Calculated properties

When KMg4P3 [R-3m] is calculated with HSE06, the calculated band gap is 1.93 eV.
We ran MACE-MPA-0 (machine-learned potential) on Ir2Ni4In2BC [I4/mmm] and found that its shear modulus (Hill average) is 56.99 GPa, its Young's modulus (Hill average) is 153.9 GPa, its highest zone-centre vibration of the computed cell is 628.3 cm⁻¹, its energy of mixing from IrNi2InB and IrNi2InC in the P4/mmm structure is -11.87 meV/atom and its Poisson's ratio (Hill average) is 0.351.
We ran r²SCAN on Zr2MoMg [P4/mmm] and found that its density is 6.092 g/cm³, its mean distance to the nearest neighbour is 2.934 Å, its lattice constant a is 3.440 Å, its lattice constant c is 6.972 Å and its mean distance from the Mg site to its 14 nearest neighbours is 3.267 Å.
When Sr2CdSb2 [Cmc21] is calculated with PBEsol, the lowest optical phonon at the zone centre (negative if imaginary) is 50.93 cm⁻¹, the mean lattice thermal conductivity at 300 K is 1.194 W/(m K) and the mean lattice thermal conductivity at 300 K with a single isotope of each element is 1.196 W/(m K).
When Ti2Co2Cu [Immm] is calculated with HSE06, the calculated band gap is 0.00 eV.
When greenockite (CdS) (-2% uniaxial strain along [0001]) is calculated with Stillinger-Weber (force field), the volume is 24.5 Å³/atom. When unstrained CdS (P63mc) is measured, the volume is 25.12 Å³/atom (diffraction).
When ordered Al0.25In0.75O [Amm2] is calculated with PBEsol, the shear modulus (Hill average) is 25.47 GPa, the Young's modulus (Hill average) is 70.19 GPa, the highest zone-centre vibration of the computed cell is 634.2 cm⁻¹, the energy of mixing from InO and AlO in the I4/mmm structure is -19.44 meV/atom, the Poisson's ratio (Hill average) is 0.378 and the longitudinal speed of sound in a polycrystal is 4.902 km/s.
We ran r²SCAN on Sr2Mn2OTe2F2 [I4/mmm] and found that its lowest optical phonon at the zone centre (negative if imaginary) is 70.75 cm⁻¹.
When Cu2Au2Ag [C2/c] (+1.5% biaxial strain in the (001) plane) is calculated with r²SCAN, the volume is 15.4 Å³/atom.
When B3 MgTe is calculated with PBEsol, the calculated smallest direct gap is 2.345 eV. Experimentally, MgTe (F-43m) has a band gap of 3.6 eV.
When PtNi2Co3 [P4/mmm] is calculated with OFR2, the density of states within about 0.2 eV of the Fermi level is 1.003 states/eV per atom, the spin polarisation near the Fermi level is -68.83 % and the largest spin moment on one atom is 1.804 μB.
When ScAu2Zn [Fm-3m] is calculated with PBEsol, the density of states within about 0.2 eV of the Fermi level is 0.476 states/eV per atom, the mean Fermi velocity is 7.408 10⁵ m/s, the Drude plasma energy (mean over directions) is 6.550 eV and the resistivity times mean free path, ρλ (mean over directions) is 9.261 10⁻¹⁶ Ω m².
We ran HISS on Pt3Au5 [R-3m] (remark: doubtful) and found that its density of states within about 0.2 eV of the Fermi level is 0.303 states/eV per atom.
When MnMo4 [R-3m] is calculated with PBEsol (remark: not the ground state; without LO-TO splitting), the highest zone-center phonon frequency is 237 cm-1.
We ran HSE06 on SrTi2Pt2 [I4/mmm] and found that its calculated band gap is 0.00 eV.
When ordered Sc0.5Al0.5N [P3m1] is calculated with PBEsol, the calculated smallest direct gap is 3.262 eV.
We ran PBEsol on B2 ScPt [Pm-3m] and found that its bulk modulus is 152 GPa.
When SrSbBiO6 [P312] is calculated with r²SCAN (remark: without LO-TO splitting), the highest zone-center phonon frequency is 643 cm-1.
When Be2SiCN4 [I212121] is calculated with mBJ, the hole mass (harmonic mean over directions) is 1.436 m_e.
We ran DSH on InAl2N3 [Cmc2_1] and found that its calculated band gap is 3.98 eV.
When Cd4SnSe5 [I4/mmm] (+2% uniaxial strain along [110], other dimensions held) is calculated with PBEsol, the lowest optical phonon at the zone centre (negative if imaginary) is 28.72 cm⁻¹.
We ran HSE06+D3 on AgAuN4Te2 [P-1] (+1.5% uniaxial strain along [010]) and found that its calculated smallest direct gap is 1.165 eV, its energy relative to the unstrained cell is 0.171 meV/atom and its uniaxial stress, positive in tension is 0.156 GPa.
When Na2MnGeS4 [I-4] is calculated with PET-OMat-S (machine-learned potential), the elastic Debye temperature is 196.9 K.
We ran SevenNet-0 (machine-learned potential) on Ni3Ga2Ge [P-3m1] and found that its lowest optical phonon at the zone centre (negative if imaginary) is 57.07 cm⁻¹.
We ran LDA on CuAs3O8 [C2/m] (remark: doubtful: it includes the strain energy of another functional's geometry) and found that its formation energy is -1.18 eV/atom.
We ran SCAN+rVV10 on chalcopyrite CdSnAs2 and found that its volume is 28.0 Å³/atom.
When ZrSe2 [R-3m] is calculated with HISS, the calculated smallest direct gap is 2.238 eV. Experimentally, ZrSe2 (P-3m1) has a smallest direct gap of 1.61 eV.
We ran r²SCAN-L on Hf2GaP [P6_3/mmc] and found that its volume is 19.0 Å³/atom.
When ScCN2F [Cmcm] is calculated with LDA, the lowest optical phonon at the zone centre (negative if imaginary) is 168.1 cm⁻¹.
When CuMg2AlTe4 [I-42m] is calculated with PBEsol, the mean electronic relative permittivity is 7.571 and the long-wavelength refractive index (mean over directions) is 2.752.
We ran PBEsol on HSE06 bands + spin-orbit coupling on ZnAl2GeN4 [I-42m] and found that its electron mobility at 300 K (mean over directions) is 904.8 cm²/(V s), its electron mobility at 300 K (in the basal plane) is 967.6 cm²/(V s), its electron mobility at 300 K (along c) is 779.2 cm²/(V s), its hole mobility at 300 K (mean over directions) is 46.30 cm²/(V s), its hole mobility at 300 K (in the basal plane) is 49.53 cm²/(V s) and its hole mobility at 300 K (along c) is 39.82 cm²/(V s).
We ran r²SCAN on Mg2CdZn3O6 [P3m1] (-1.6% biaxial strain in the (10-10) plane) (remark: without LO-TO splitting) and found that its highest zone-center phonon frequency is 645 cm-1.